First-principles data

C$_{11}$H$_7$N [No. 4], biaxially strained by +0.75% in the (001) plane
functional: HSE06+D3(BJ)
calculated band gap: 3.39 eV

Hf$_2$MnFeIr$_2$Al$_2$ [No. 115]
functional: DFT (PBEsol)
density of states within about 0.2 eV of the Fermi level: 0.653 states/eV per atom
spin polarisation near the Fermi level: -83.28 %
largest spin moment on one atom: 0.966 μB
magnetocrystalline anisotropy (positive for an easy axis): -0.060 meV/atom
magnetocrystalline anisotropy per volume (positive for an easy axis): -0.670 MJ/m³
orbital moment of the most magnetic element: 0.064 μB

In$_2$AlAs$_2$Sb [No. 164], biaxially strained by -1% in the (0001) plane
functional: r2SCAN meta-GGA
density of states within about 0.2 eV of the Fermi level: 0.399 states/eV per atom
energy relative to the unstrained cell: 1.635 meV/atom
mean in-plane stress, positive in tension: -1.149 GPa

SrLa2SnO6 [R3], R3 order with 62% unlike pairs
functional: r2SCAN meta-GGA
remark: doubtful: a label or description may not fit the structure that was computed
energy relative to the R3 order with 71% unlike pairs: -9.614 meV/atom

C$_2$N$_2$S$_3$ [No. 62], in the C$_2$N$_2$Se$_3$ lattice
functional: evGW@r2SCAN
calculated band gap: 5.96 eV

C6H7FO3 [P1]
functional: r2SCAN+D3(BJ)
volume: 8.1 Å³ per atom
experimental value: volume = 8.39 Å³/atom (150 K, diffraction)

C8H6N2O2Se4 [P-1], on the lattice of C8H6N2O2S4
functional: r2SCAN+D3(BJ)
mean electron mass: 0.54 electron masses

TiFe$_3$Al$_2$ [No. 123], biaxially strained by -1.2% in the (001) plane
functional: PET-OMat-S (machine-learned potential)
energy relative to the unstrained cell: 2.779 meV/atom
mean in-plane stress, positive in tension: -3.092 GPa

PbAl2SnO6 [Amm2]
functional: r2SCAN meta-GGA
volume: 11.3 Å³ per atom

Mn$_3$Fe$_2$Pd [No. 156], in the Mn$_3$Fe$_2$Ni lattice
functional: r2SCAN meta-GGA
remark: doubtful: a control may not isolate what it is meant to, or may not be quite as described
elastic constant C13: 95.56 GPa
elastic constant C33: 367.2 GPa
elastic constant C44: 68.24 GPa
largest spin moment on one atom: 3.599 μB

Li$_2$PtH$_6$ (lithium hexahydridoplatinate(IV)) [No. 225], +2% strain along [110], no Poisson relaxation
functional: r2SCAN meta-GGA
calculated band gap: 3.28 eV

BaNdMn$_2$O$_5$ [No. 123]
functional: HSE06 hybrid DFT
net moment: 1.33 μB per atom

FePtNi$_3$ [No. 44]
functional: HSE06 hybrid DFT
calculated band gap: 0.00 eV

Mg$_4$S$_2$SeTe [No. 156], biaxially strained by +1% in the (0001) plane
functional: MACE-MPA-0 (machine-learned potential)
volume: 27.2 Å³ per atom

Pd$_6$SiC$_2$ [No. 174]
functional: DFT (PBEsol)
volume: 12.5 Å³ per atom

Sn2TiS3Te3 [P3m1], on the lattice of Sn2ZrS3Te3
functional: SCAN
remark: doubtful: the average over energy may be far from the value at the Fermi level itself, and can even change the other way
density of states within about 0.2 eV of the Fermi level: 0.270 states/eV per atom

Pb6 S1 Se1 Te4 [Cm]
functional: r2SCAN+rVV10
calculated smallest direct gap: 0.918 eV

ScAgV2O7 [C2], -2.4% uniaxial strain along [100]
functional: DFT (PBEsol)
calculated band gap: 1.61 eV

Mg$_2$HgZn$_2$S$_5$ [No. 119]
functional: r2SCAN+D4
hole mass (harmonic mean over directions): 0.635 m_e

C6H4BrNO [P21], at 8 GPa
functional: rVV10
volume: 9.0 Å³ per atom
experimental value: C6H4BrNO (P21) at ambient pressure: volume = 11.84 Å³/atom (100 K, diffraction)

Zr$_2$CoAs$_2$ [No. 194]
functional: PBEsol+DMFT
largest lasting moment of a d shell in the paramagnet: 0.521 μB
largest instantaneous moment of a d shell: 1.406 μB
mass enhancement of the quasiparticles: 1.928

MnFe$_2$Ge$_3$ [No. 65]
functional: r2SCAN meta-GGA
bulk modulus: 115 GPa

Ti3N4 [Pnma]
functional: DFT-LDA
remark: doubtful: it includes the strain energy of another functional's geometry
energy of formation: -2.01 eV per atom

La2Cu2S5 [P42/m]
functional: DFT (PBEsol)
lattice constant a: 7.683 Å
lattice constant c: 6.494 Å
density: 4.897 g/cm³
mean distance to the nearest neighbour: 2.473 Å